Calculated properties

CaZnO2 [P21/m] (at 2 GPa) was studied in GGA-PBEsol, where its volume equals 12.3 Å³ per atom.
TaNaO3 [Fd-3m] was studied in MACE-MPA-0+D3(BJ) (machine-learned potential), where its volume equals 14.2 Å³ per atom. In experiments on TaNaO3 (Pnma), the volume is 11.74 Å³/atom (diffraction).
WVZr [Imma] was studied in r²SCAN, where its volume equals 17.5 Å³ per atom.
TaAs2 [C2/m] (-2% biaxial strain in the (001) plane) was studied in MS-B86bl, where its volume equals 17.3 Å³ per atom.
ordered PbS0.5Te0.5 [Fddd] (I41/amd order) was studied in r²SCAN, where its volume equals 31.0 Å³ per atom.
VNa3Te4 [R3m] was studied in MACE-MPA-0+D3(BJ) (machine-learned potential), where its volume equals 28.8 Å³ per atom.
NbAg2LiSe4 [P-42m] was studied in MS-B86bl, where its volume equals 30.6 Å³ per atom.
NiIr3Si2 [I-42d] was studied in r²SCAN, where its volume equals 14.2 Å³ per atom.
Within PET-OMat-S (machine-learned potential), PdPtBa4 [C2/m] is found to have a volume of 47.1 Å³ per atom.
Within HSE, Cd2SiGeO6 [R-3] (R-3 order with 100% unlike pairs) is found to have a volume of 10.9 Å³ per atom.
IrGe [Pnma] was studied in PET-MAD-S 1.6 (machine-learned potential), where its volume equals 15.7 Å³ per atom. As measured, it has a volume of 15.37 Å³/atom (diffraction).
C4H6I2N2Zn [Cmcm] (at 4 GPa) was studied in vdW-DF3-opt2, where its volume equals 13.4 Å³ per atom. Experimentally, C4H6I2N2Zn (Cmcm) at ambient pressure has a volume of 17.37 Å³/atom (220 K, diffraction).
Cr3Si-type PtNb3 was studied in GGA-PBEsol, where its volume equals 16.9 Å³ per atom. Experimentally, it has a volume of 16.96 Å³/atom (diffraction).
Ti2FeSi2 [P4/mbm] was studied in GGA-PBEsol, where its volume equals 13.5 Å³ per atom.
C10H4Br4N2 [Cc] was studied in r2SCAN+D3(BJ), where its volume equals 15.2 Å³ per atom. When it is measured, the volume is 15.21 Å³/atom (110 K, diffraction).
Ni3PtFe2 [P4/mmm] (-0.8% biaxial strain in the (001) plane) was studied in PET-OMat-S (machine-learned potential), where its volume equals 12.0 Å³ per atom.
Within DFT-LDA, Ni3Ag2In [C2] is found to have a volume of 13.6 Å³ per atom.
Hf4SeS3Te4 [Cm] was studied in r2SCAN+D3(BJ), where its volume equals 27.0 Å³ per atom.
Within MACE-MPA-0 (machine-learned potential), Rb2AuTlF6 [Fm-3m] is found to have a volume of 20.1 Å³ per atom.
ZnSnO3 [I4/mcm] was studied in SevenNet-0 (machine-learned potential), where its volume equals 12.2 Å³ per atom.
FeLa3O6 [Cmc2_1] was studied in PET-OMat-S (machine-learned potential), where its volume equals 16.1 Å³ per atom.
Within EAM (force field), PtAgCu2Al6 [P3m1] is found to have a volume of 16.7 Å³ per atom.
MnS2 [P-3m1] (+2.4% biaxial strain in the (0001) plane) was studied in DFT-LDA, where its volume equals 15.4 Å³ per atom. Experimentally, unstrained MnS2 (Pa-3) has a volume of 18.76 Å³/atom (diffraction).
Within PET-OMat-S (machine-learned potential), Ag3AsS4 [Pmn2_1] is found to have a volume of 23.2 Å³ per atom. When it is measured, the volume is 22.33 Å³/atom (diffraction).